rVV10 run on Hf4ZrS4Se6 (space group Cm), freestanding sheet, 1L finished: ionization potential = 5.9 eV
PBEsol run on Fe3Co2Pt4Ni (space group Pmm2), (110)-oriented surface, film thickness 4.3 Å finished: mean distance to the nearest neighbour = 2.476 Å, distance between the film's outermost nuclei = 2.228 Å, shortest distance between two atoms = 2.385 Å
r2SCAN+rVV10 run on wolframite NiWO4, Pd incorporated on the Ni sublattice (PdNi), with 12.5% palladium (remark: not the ground state) finished: calculated widest gap near the Fermi level = 1.443 eV, calculated gap between filled and empty levels = 1.443 eV [measured: undoped NiWO4 (monoclinic wolframite, P2/c): band gap = 3.0 eV (powder, 300 K, optical absorption)]
PBEsol run on InGa3N2Sb2 (space group Cm), (010) surface, 9.5 Å film finished: surface energy = 0.3 J/m²
PBEsol run on Ti3Ni, (001) thin film, about 8 Å thick, with iron in place of the outermost nickel finished: density of states within about 0.2 eV of the Fermi level = 1.298 states/eV per atom
HSE06 run on GeSi3C (space group Cm), neutral missing C atom (VC) (next to 1 Ge and 3 Si), 40 atoms per supercell finished: density of states within about 0.4 eV of the Fermi level = 0.107 states/eV per atom
HSE06 run on PtNi2Cu3 (space group P3m1), (11-20)-oriented surface, film thickness 6.5 Å finished: density of states within about 0.2 eV of the Fermi level = 0.271 states/eV per atom, spin polarisation near the Fermi level = -12.90 %, largest spin moment on one atom = 1.107 μB
HSE06+D3 run on InGaSe2 (space group Pmma), freestanding sheet, 1L finished: ionization potential = 6.3 eV
HISS+SOC run on Sr2Bi2O2Te3 (space group C2/m), (010)-oriented surface, film thickness 6.4 Å (remark: doubtful: it includes the strain energy of another functional's geometry) finished: surface energy = 0.6 J/m²
PBEsol run on FeCo3Al2 (space group P4/mmm), Ir incorporated on the Co sublattice (IrCo) (8-fold site), 1 of 12 replaced (remark: doubtful: the average over energy may be far from the value at the Fermi level itself, and can even change the other way) finished: density of states within about 0.4 eV of the Fermi level = 0.466 states/eV per atom, spin polarisation near the Fermi level = -11.60 %
HSE06 run on Cu2InAlS2Se2 (space group C2), neutral Cu vacancy (site 1 of 2), 32-atom cell, from the pure elements (remark: doubtful: it includes the strain energy of another functional's geometry) finished: defect formation energy = 1.5 eV
PBEsol+DMFT run on VPt4SSe9 (space group P3m1), Te incorporated on the Se sublattice (Te_Se) (site 8 of 9), 1 of 27 replaced finished: largest lasting moment of a d shell in the paramagnet = 1.646 μB, largest instantaneous moment of a d shell = 2.264 μB
PBEsol run on SnAu, (110) thin film, about 15 Å thick, with aluminum in place of the outermost tin finished: density of states within about 0.2 eV of the Fermi level = 0.462 states/eV per atom
optB88-vdW run on Cd2Hg3Zn2Te7 (space group P1), Au substituting for Hg (site 3 of 3), 1 in 6 (remark: doubtful: it includes the strain energy of another functional's geometry) finished: substitution energy = 0.6 eV
GAM run on ScTi2PtN (space group I4/mcm), (100)-oriented surface, film thickness 11.4 Å finished: work function = 3.1 eV
PBEsol run on Ba2SrFeSn2O9 (space group P3m1) finished: density of states within about 0.4 eV of the Fermi level = 0.201 states/eV per atom, spin polarisation near the Fermi level = -9.77 %, largest spin moment on one atom = 3.170 μB